First-principles data

At the SevenNet-l3i5 (machine-learned potential) level, Al$_{4}$BaSi$_{3}$ [P4/mmm, no. 123] shows a ΔE$_{f}$ of -0.16 eV atom⁻¹.
At the r²SCAN level, Sn$_{2}$Ni$_{3}$Ag$_{3}$ [P4mm, no. 99] (remark: doubtful: it includes the strain energy of another functional's geometry) shows a ΔE$_{f}$ of 0.05 eV atom⁻¹.
At the LDA level, Al$_{3}$YIn$_{2}$N$_{6}$ [Cm, no. 8] shows a hole effective mass (harmonic mean over directions) of 1.323 m0.
According to GGA-PBEsol, RuNi [P4/mmm, no. 123] (cell parameters taken from NiFe) (remark: without LO-TO splitting) has a top zone-centre optical mode of 316 cm^-1.
According to MACE-MPA-0 (machine-learned potential), Ti3MoAl8 [Amm2] (+0.75% uniaxial strain along [100]) has a strain energy of 0.254 meV per atom and a uniaxial stress σ (positive in tension) of 0.714 GPa.
According to GGA-PBE, ZrSeN$_{2}$S [I$\bar{4}$m2, no. 119] has a ΔE$_{f}$ of -0.09 eV atom⁻¹.
At the GGA-PBE level, fluorite-type PtAl2 [Fm-3m] shows a ΔE$_{f}$ of -0.89 eV atom⁻¹. In experiments on it, the formation enthalpy is -252 kJ/mol (quoted from the de Boer and Pretorius compilations).
According to GGA-PBE, Au5Ag6In3 [P3m1] (remark: doubtful: it includes the strain energy of another functional's geometry) has a ΔE$_{f}$ of 0.05 eV atom⁻¹.
According to TASK, normal spinel cobalt gallate (uniaxial strain ε = +2% along [110]) (remark: doubtful: the result may have an error that comes from the set-up or the analysis) has a hole effective mass (harmonic mean over directions) of 3.835 m0.
At the GGA-PBEsol level, MnAuSb [P4/nmm] (on the lattice of LiAuSb) shows a D(E$_{F}$) of 0.886 states/eV per atom, a spin polarization near E$_{F}$ of -51.33 % and a largest atomic spin magnetic moment of 3.610 Bohr magnetons. Measurements on unstrained MnAuSb (F-43m) find an ordered moment of 4.2 μB (for Mn).
At the GGA-PBEsol level, Hf3MoTi2N6 [C2/m] shows a ΔE$_{f}$ of -1.70 eV atom⁻¹.
According to HSE, ordered Ge$_{0.75}$Si$_{0.25}$ [P$\bar{3}$m1, no. 164] (uniaxial strain ε = -0.8% along [0001]) has a calculated VBM–CBM gap of 0.75 eV.
At the rSCAN level, B$_{3}$AlN$_{2}$P$_{2}$ [P3m1, no. 156] shows a calculated VBM–CBM gap of 1.00 eV.
According to rev-vdW-DF2, tetragonal WSi2 [I4/mmm] has a mean atomic volume of 13.7 Å^3/atom. In the lab, it shows a volume of 13.48 Å³/atom (diffraction).
According to GGA-PBE, Hg$_{3}$InO$_{2}$ [Pmma, no. 51] has a mean atomic volume of 23.3 Å^3/atom.
According to GGA-PBEsol, rutile TiO2 [P42/mnm] (+3% uniaxial strain along [110]) has a unit-cell parameter a of 4.671 Å, a lattice constant c of 2.914 Å, a D$_{calc}$ of 4.173 g/cc, a mean distance to the closest neighbouring atom of 1.943 Å, a shortest bond length from Ti to its first coordination sphere of 1.932 Å and a longest Ti–neighbour distance in the first coordination sphere of 2.044 Å. When unstrained TiO2 (rutile, P42/mnm) is measured, a = 4.584, c = 2.953 Å and the density is 4.24 g/cm³ (specific gravity of mineral).